1. hexagonal Pd$_{2}$Ge in P$\bar{6}$2m, Pb dopant on a Pd site (PbPd) (11-fold site), 8.33% Pb: r2SCAN length of lattice vector a 6.707 Å, cell parameter along the c axis 3.674 Å, mean dopant–neighbour distance over the 11 closest atoms 2.970 Å, relative change in mean atomic volume 5.973 %
2. Hf$_{2}$CuGa in Fm$\bar{3}$m: r2SCAN length of lattice vector a 6.517 Å
3. Cd$_{4}$HgS$_{4}$Se in P1, Al dopant on a Cd site (AlCd) (site 1 of 4), 1 in 12: r2SCAN length of lattice vector a 4.192 Å, b-axis lattice constant 5.910 Å, cell parameter along the c axis 11.11 Å, mean dopant–neighbour distance over the 4 closest atoms 2.326 Å, relative change in mean atomic volume -0.499 %
4. V$_{2}$AlC MAX phase in P6$_{3}$/mmc, Ta dopant on a vanadium site (Ta$_{V}$), 1 in 16: r2SCAN length of lattice vector a 2.898 Å, cell parameter along the c axis 13.18 Å, mean dopant–neighbour distance over the 3 closest atoms 2.112 Å, relative change in mean atomic volume 1.524 %
5. CsClF2 in C2/m: r2SCAN length of lattice vector a 8.559 Å, b-axis lattice constant 4.925 Å, cell parameter along the c axis 5.576 Å
6. InAlAsSb in P3m1: HSE06 length of lattice vector a 4.319 Å, cell parameter along the c axis 14.24 Å, D$_{calc}$ 4.885 g/cm3, mean nearest-neighbour distance 2.598 Å, minimum distance between any two atoms 2.469 Å
7. trigonal Ge$_{4}$Sb$_{2}$Te$_{7}$: r2SCAN+rVV10 length of lattice vector a 4.230 Å, cell parameter along the c axis 72.49 Å [lab value: a = 4.207, c = 72.79 Å (trigonal)]
8. Sn$_{4}$BiTe$_{5}$ in R$\bar{3}$m: r2SCAN length of lattice vector a 4.603 Å, cell parameter along the c axis 53.13 Å
9. In$_{3}$Ga$_{3}$AsSb$_{5}$ in Cm: r2SCAN length of lattice vector a 14.77 Å, b-axis lattice constant 4.437 Å, cell parameter along the c axis 12.55 Å
10. ZnSiO$_{3}$ in Ibam, Sn dopant on a Si site (SnSi), 1 in 12: PBEsol length of lattice vector a 9.386 Å, b-axis lattice constant 10.89 Å, cell parameter along the c axis 5.503 Å, mean dopant–neighbour distance over the 4 closest atoms 1.932 Å, relative change in mean atomic volume 0.467 %
11. Y5InGa2 in I4/mcm: r2SCAN length of lattice vector a 7.766 Å, cell parameter along the c axis 14.33 Å
12. chalcopyrite CdGeAs$_{2}$ in I$\bar{4}$2d, Cu dopant on a Cd site (CuCd), 12.5% Cu: r2SCAN length of lattice vector a 5.942 Å, cell parameter along the c axis 11.24 Å, mean dopant–neighbour distance over the 4 closest atoms 2.424 Å, relative change in mean atomic volume -2.002 %
13. Ga$_{3}$NPAs in Cm, S dopant on an As site (SAs) (site 1 of 2), 1 in 6: r2SCAN length of lattice vector a 12.20 Å, b-axis lattice constant 3.693 Å, cell parameter along the c axis 10.31 Å, mean dopant–neighbour distance over the 4 closest atoms 2.441 Å, relative change in mean atomic volume -0.130 %
14. K$_{2}$NaGaI$_{4}$ in P2/m, Se dopant on an I site (SeI) (next to 2 Ga, 3 K and 1 Na), 12.5% Se: r2SCAN length of lattice vector a 8.251 Å, b-axis lattice constant 4.771 Å, cell parameter along the c axis 8.280 Å, mean dopant–neighbour distance over the 6 closest atoms 3.177 Å, relative change in mean atomic volume -3.277 %
15. CaPtAuAl$_{2}$ in Fmm2: PBEsol length of lattice vector a 5.812 Å, b-axis lattice constant 5.821 Å, cell parameter along the c axis 11.38 Å, D$_{calc}$ 8.388 g/cm3, mean nearest-neighbour distance 2.645 Å, Pt–neighbour distance averaged over the 5 closest atoms 2.528 Å
16. hexagonal Sb2Te in P-3m1, Lu incorporated on the Sb sublattice (site 1 of 3), 1 of 24 replaced: r2SCAN+D3(BJ) length of lattice vector a 4.318 Å, cell parameter along the c axis 17.55 Å, mean dopant–neighbour distance over the 3 closest atoms 3.073 Å, relative change in mean atomic volume -0.689 %
17. CaLa$_{2}$HfO$_{6}$ in P2$_{1}$/c, Ag dopant on a Ca site (AgCa), 1 in 4: r2SCAN length of lattice vector a 5.750 Å, b-axis lattice constant 5.966 Å, cell parameter along the c axis 10.16 Å, mean dopant–neighbour distance over the 6 closest atoms 2.332 Å, relative change in mean atomic volume -0.067 %
18. Y$_{2}$ZrSb$_{3}$ in I4/mmm: r2SCAN length of lattice vector a 4.298 Å, cell parameter along the c axis 18.19 Å
19. CoSn$_{2}$ in I4/mcm, Sb dopant on a Sn site (SbSn), 6.25% Sb: r2SCAN length of lattice vector a 6.298 Å, cell parameter along the c axis 5.457 Å, mean dopant–neighbour distance over the 15 closest atoms 3.140 Å, relative change in mean atomic volume 0.153 %
20. Ru$_{3}$CoNiAl$_{5}$ in P4mm: r2SCAN length of lattice vector a 2.954 Å, cell parameter along the c axis 14.48 Å
21. eulytite (Bi$_{4}$Si$_{3}$O$_{12}$), Zn dopant on a Bi site (ZnBi), 1 in 8: r2SCAN length of lattice vector a 10.27 Å, mean dopant–neighbour distance over the 3 closest atoms 1.923 Å, relative change in mean atomic volume -1.158 %
22. Ni6In2SnSb in P-6m2: r2SCAN length of lattice vector a 4.156 Å, cell parameter along the c axis 10.28 Å
23. CaC$_{2}$-III: r2SCAN length of lattice vector a 7.164 Å, b-axis lattice constant 3.824 Å, cell parameter along the c axis 7.399 Å [lab value: a = 7.226, b = 3.853, c = 7.376 Å (X-ray powder diffraction refinement, on the paper's own axes)]
24. YSc$_{4}$AlN$_{6}$ in Pm, Hf dopant on a Sc site (HfSc) (site 4 of 4), 1 in 16: r2SCAN length of lattice vector a 4.579 Å, b-axis lattice constant 4.549 Å, cell parameter along the c axis 7.062 Å, mean dopant–neighbour distance over the 6 closest atoms 2.226 Å, relative change in mean atomic volume 0.293 %
25. Mg$_{4}$Sc$_{5}$Al in P4/mmm: r2SCAN length of lattice vector a 3.537 Å, cell parameter along the c axis 17.89 Å
26. Ru$_{3}$PtAl$_{4}$ in Pmmm, Cd dopant on an Al site (CdAl) (next to 6 Al and 8 Ru), 1 in 16: r2SCAN length of lattice vector a 3.057 Å, b-axis lattice constant 4.221 Å, cell parameter along the c axis 8.451 Å, mean dopant–neighbour distance over the 14 closest atoms 2.807 Å, relative change in mean atomic volume 1.460 %
27. Mg$_{3}$IrGa$_{3}$Ge$_{2}$ in P31m, Sn dopant on a Ge site (SnGe), 1 in 6: r2SCAN length of lattice vector a 6.882 Å, cell parameter along the c axis 3.922 Å, mean dopant–neighbour distance over the 9 closest atoms 2.905 Å, relative change in mean atomic volume 2.392 %
28. InRhF6 in R-3, Co substituting for Rh, 1 in 4: r2SCAN length of lattice vector a 5.050 Å, cell parameter along the c axis 14.15 Å, mean dopant–neighbour distance over the 6 closest atoms 1.937 Å, relative change in mean atomic volume -0.079 %
29. BaI2O6 in C2/c, S substituting for O (site 3 of 3), 1 in 24: HSE06 length of lattice vector a 12.71 Å, b-axis lattice constant 8.450 Å, cell parameter along the c axis 8.658 Å, ⟨d$_{NN}$⟩ at the dopant site 2.270 Å, relative change in mean atomic volume 5.248 %
30. Cs$_{2}$SiS$_{3}$ in C2/m: HSE06 length of lattice vector a 13.94 Å, b-axis lattice constant 7.228 Å, cell parameter along the c axis 10.15 Å
31. La$_{4}$AsTe$_{7}$ in P$\bar{4}$m2: r2SCAN length of lattice vector a 4.480 Å, cell parameter along the c axis 18.77 Å
32. CdZn$_{5}$Se$_{4}$Te$_{2}$ in Cm, Hg dopant on a Zn site (HgZn) (site 5 of 5), 1 in 15: r2SCAN length of lattice vector a 15.54 Å, b-axis lattice constant 4.169 Å, cell parameter along the c axis 9.974 Å, mean dopant–neighbour distance over the 4 closest atoms 2.696 Å, relative change in mean atomic volume 1.382 %